Computed values

Task: estimate the HSE06 result for Cu5O4F in P-1.
Answer: calculated bandgap energy 1.13 eV

As measured, PdSeO3 (P21/m) has an optical gap of 2.71 eV (nanostructure, 2 layers, UV-vis absorption).
Q: What does HSE06 give for PdSeO3 in P21/m?
A: The calculated bandgap energy is 2.74 eV.

Task: estimate the HSE06 result for Cu2FeGaS4 in I-42m.
Answer: calculated bandgap energy 1.35 eV

Q: What does HSE06 give for AlMoO4 in Cmmm?
A: The calculated bandgap energy is 1.68 eV.

Q: What does HSE06 give for TeSeO6 in R-3?
A: The calculated bandgap energy is 2.64 eV.

Task: estimate the r2SCAN+rVV10 result for CuCo2Se3 in R3m (no spin).
Answer: calculated bandgap energy 0.00 eV

As measured, SrTe (Fm-3m) has a smallest direct gap of 3.6 eV (optical spectroscopy).
Q: What does HSE06 give for SrTe in P63/mmc?
A: The calculated bandgap energy is 2.64 eV.

Q: What does r²SCAN give for Eu2Y2Se5 in C2/m?
A: The calculated bandgap energy is 0.00 eV.

Task: estimate the HSE06 result for BiVTcO6 in P1.
Answer: calculated bandgap energy 2.16 eV

Q: What does HSE06 give for NaFeO2 in Fdd2?
A: The calculated bandgap energy is 4.24 eV.

Q: What does r²SCAN give for MnFeAl in P63/mmc?
A: The calculated bandgap energy is 0.00 eV.

Q: What does HSE06 give for CuZnIn in Imma?
A: The calculated bandgap energy is 0.00 eV.

Q: What does HSE06 give for R-phase BiFeO3?
A: The calculated bandgap energy is 3.45 eV.

Task: estimate the B3LYP result for Ca3TbAlTi3O12 in R3 (remark: 4f levels left out).
Answer: calculated bandgap energy 4.85 eV

Q: What does r²SCAN give for ZrTi2C in Pmmn?
A: The calculated bandgap energy is 0.00 eV.

Task: estimate the r²SCAN result for Co4Ni4Pd in Cmcm.
Answer: calculated bandgap energy 0.00 eV